B₄As₃S₄ (112̄3) surface in P312, trigonal | r²SCAN+rVV10 | surface energy γ: 0.96 J/m2
Sn₁₅AcBa₁₆O₄₇F in P1, triclinic | B3LYP | ΔEf: -2.34 eV per atom
Al₃CoZr₂ in P6₃/mmc, hexagonal | r2SCAN meta-GGA | volume per atom: 16.6 A^3/atom
2H-WTe₂ in P6₃/mmc, hexagonal | r²SCAN+rVV10 | volume per atom: 25.7 A^3/atom
La2Si in Pnma | r2SCAN meta-GGA | largest local moment: 0.38 μB | magnetisation μ0M: 0.23 T | magnitude of the spin polarisation of the Fermi-level density of states: 31 % | energy change from FM to the most stable non-FM ordering: 21 meV per magnetic atom
Ac2AsSe in Fd-3m | r2SCAN meta-GGA | surface energy γ of the lowest-energy face in its most stable termination: 0.60 J/m2 | work function Φ for the most stable facet and termination: 2.21 eV
Fe₄LiB₄ in P4₂/n, tetragonal | r²SCAN, with faces that a learned potential relaxed and DFT didn't | E_f (5 nm NP, from slabs relaxed by MLIP, not DFT): 0.072 eV per atom
TiO₂-B | r²SCAN+rVV10 | calculated smallest valence-to-conduction band separation at the same k-point: 3.41 eV; vs experiment: TiO2 (anatase, I41/amd): smallest direct gap 3.98 eV (experiment quoted from earlier work)
Cu₂Ca₄BaN₄ (001) surface in P4/ncc, tetragonal | r2SCAN meta-GGA | surface energy γ: 0.82 J/m2
LiB₈N₈ in P3m1, trigonal | r²SCAN+D4 | volume per atom: 8.6 A^3/atom
BiAlSn2O8 in Immm | r2SCAN meta-GGA | D_calc: 7.13 g/cm3 | energy relative to competing phases: 61 meV per atom | crystal binding energy relative to isolated atoms: 4.78 eV per atom
LiNb2O4H in R-3m | HSE06 hybrid DFT | calculated smallest valence-to-conduction band separation at the same k-point: 2.34 eV
RbOCN in Ima2, orthorhombic | r²SCANh | volume per atom: 18.1 A^3/atom
NdB₃C₃ (111) surface in Pm3̄n, cubic | r2SCAN meta-GGA | surface energy γ: 0.78 J/m2
K2MgSe2 in Ibam | r²SCAN+rVV10 | ΔEf: -1.46 eV per atom
W₂TiO₆ in P4₂/mnm, tetragonal | r2SCAN meta-GGA | shear modulus: 125 GPa | elastic modulus: 326 GPa
InCuSiSe₄ in I4̄, tetragonal | r²SCAN+rVV10 | shear modulus: 21 GPa | elastic modulus: 54 GPa
Bi₂Se₂S in R3̄m, rhombohedral | HSE06 hybrid DFT | calculated bandgap: 0.87 eV
Mg9Be in Pmmn | r2SCAN meta-GGA | volume per atom: 20.9 A^3/atom
Pt₄Co₅Mn in C2, monoclinic | r2SCAN meta-GGA | largest local moment: 3.80 μB | magnetisation μ0M: 1.34 T | magnitude of the spin polarisation of the Fermi-level density of states: 41 % | energy change from FM to the most stable non-FM ordering: 20 meV per magnetic atom
Sn₁₆BeMg₁₅P₃₂ in P4̄, tetragonal | r²SCANh | volume per atom: 24.5 A^3/atom
Nb₄Ga₂In₃Li₃O₈ (0001) surface in P3̄, trigonal | r2SCAN meta-GGA (remark: on the In side of (0001), next to In) | H₂ dissociation barrier starting from the gas-phase molecule at the r2SCAN level: 1.58 eV | ETS(H₂ dissociation, r²SCAN): 1.58 eV | r2SCAN energy of H₂ fragments coadsorbed on neighboring sites: 1.34 eV
V₄O₉ in C2/m, monoclinic | r2SCAN meta-GGA (remark: the magnetic order is undecided) | largest local moment: 0.59 μB | magnetisation μ0M: 0.16 T | magnitude of the spin polarisation of the Fermi-level density of states: 100 % | energy change from FM to the most stable non-FM ordering: 1 meV per magnetic atom
AgSb₂O₆ in C2/c, monoclinic | r2SCAN meta-GGA | ΔEf: -1.18 eV per atom
Cr₂MnO₅ in Cmcm, orthorhombic | r²SCAN+rVV10 | calculated smallest valence-to-conduction band separation at the same k-point: 0.23 eV
Ta₄SrO₁₁ (101̄0) surface in P6₃22, hexagonal | r2SCAN meta-GGA | surface energy γ: 1.23 J/m2
RbZr4N5 in R-3m | r²SCAN+rVV10 | D_calc: 6.36 g/cm3 | energy relative to competing phases: 3 meV per atom | crystal binding energy relative to isolated atoms: 6.62 eV per atom | DOS at the Fermi level: 0.17 per eV per atom
Al₂Ba₃As₄ in C2/c, monoclinic | r²SCAN+rVV10 | volume per atom: 29.8 A^3/atom
AlZn₂CuZr₂ in C2/m, monoclinic | GGA-PBEsol | ΔEf: -0.36 eV per atom
HfO2 in Pbcn | r2SCAN meta-GGA | ΔEf: -3.77 eV per atom; vs experiment: HfO2 (monoclinic, P21/c): formation enthalpy -1113 kJ/mol (298 K)
TaHfRhMg₂O₈ (100) surface in C2, monoclinic, slab: large | the study of adsorption in HSE06 (starting from r²SCAN's structures) | E_ads of OH (HSE06): 1.71 eV
Y₇TlN₇ in P4/mmm, tetragonal | r2SCAN meta-GGA | K0: 106 GPa